formula	symmetry	system	method	remark	vacuum work function [eV]	observed
PbSnSe2	R-3m	(11-20) facet, 6.5-Å-thick slab	DFT-PBE	-	4.20	-
Au	Im-3m	(001) surface, 14.9 Å film	PW91	-	4.95	Au (fcc, Fm-3m): work function = 5.47 eV (single crystal, (001) face)
AlCu	P4/mmm	(110) surface, 9.8 Å film	DFT-PBE	-	4.44	-
hcp Lu	-	(0001) facet, 13.4-Å-thick slab	DFT (LDA)	-	3.62	Lu (P63/mmc): work function = 3.3 eV (experimental value quoted from Michaelson's 1977 compilation)
NbW3Te3SSe4	-	free-standing 2D crystal	DFT (LDA)	doubtful	5.24	-
delta′-Ti2N	-	(100) facet, 6.2-Å-thick slab	DFT-r2SCAN	-	3.17	-
TiSi2	-	thin film exposing the (001) face, thickness t ≈ 7 Å	DFT-PBE	-	4.43	-
3R-NbS2	R3m	free-standing 2D crystal, 2-layer-thick film	DFT-r2SCAN	doubtful: the result may have an error that comes from the set-up or the analysis	6.23	-
orthorhombic InS	-	(010) facet, 5.3-Å-thick slab	DFT-HSE06	doubtful: the k-mesh, or the interpolation on it, may be too coarse	4.69	-
Ta5NbN6	P-62m	(10-10) facet, 9.0-Å-thick slab	DFT-PBE	-	4.72	-
HfZrTaSe6	-	free-standing 2D crystal	PW91	-	5.08	-
Mo2Fe	Fmmm	(001) facet, 19.3-Å-thick slab	vdW-DF2	-	4.71	-
Pt2AuAg	C2/m	(010) facet, 5.6-Å-thick slab	WC	-	4.88	-
iridarsenite (IrAs2)	P21/c	(010) surface, 9.1 Å film	DFT-r2SCAN	-	4.98	-
Si2CGe	R3m	(11-20) facet, 5.3-Å-thick slab	PBE+D3(BJ)	-	4.88	-
IrCoGeSi	P21	(001) surface, 4.7 Å film	DFT-PBEsol	-	4.73	-
galena (PbS)	Fm-3m	(110) facet, 14.6-Å-thick slab	DFT (LDA)	-	4.48	PbS (Fm-3m): work function = 4.8 eV
Ir	-	thin film exposing the (111) face, thickness t ≈ 11 Å	vdW-DF	-	5.28	-
TaNbAsP	Imm2	(010) facet, 5.1-Å-thick slab	DFT-PBEsol	-	4.52	-
beta-Co	-	(111) facet, 4.0-Å-thick slab	DFT-PBEsol	-	5.16	Co (fcc, Fm-3m): work function = 5 eV
Nb2C	P-3m1	(11-20) facet, 4.7-Å-thick slab	DFT-PBE	-	3.40	-
In	-	thin film exposing the (001) face, thickness t ≈ 14 Å	DFT-PBEsol	-	3.94	-
hcp Re	-	(11-20) facet, 6.9-Å-thick slab	DFT-PBEsol	-	4.18	work function = 5.08 eV (single crystal, (11-20) face, clean surface, field emission)
Y2Sc2InN5	C2/m	(100) facet, 19.2-Å-thick slab	DFT-PBE	-	3.12	-
D023 HfAl3	I4/mmm	(100) surface, 7.9 Å film	DFT-PBE	-	4.33	-
Zr	-	thin film exposing the (11-20) face, thickness t ≈ 8 Å	DFT-PBEsol	-	3.16	-
TiTaRu2	P4/mmm	(110) facet, 8.7-Å-thick slab	rev-vdW-DF2	-	4.75	-
BaMg2N2	P2/m	(110) facet, 8.0-Å-thick slab	r²SCAN+D4	doubtful: the cells may differ in a second way, such as a distortion that only some of them made, so their differences needn't come from the stated change	2.61	-
TiVMnFe	P4mm	(110) facet, 8.1-Å-thick slab	DFT-PBEsol	doubtful	4.65	-
MoO3	-	P substituting for O (site 1 of 3) in a sheet, 16.7% P	SCAN	doubtful	7.55	-
CuSe2	Pa-3	(001) facet, 9.1-Å-thick slab	DFT-PBE	-	5.03	-
Mn	Fm-3m	(110) facet, 8.7-Å-thick slab	DFT-PBEsol	doubtful	4.41	Mn (I-43m): work function = 3.76 eV (photoelectric)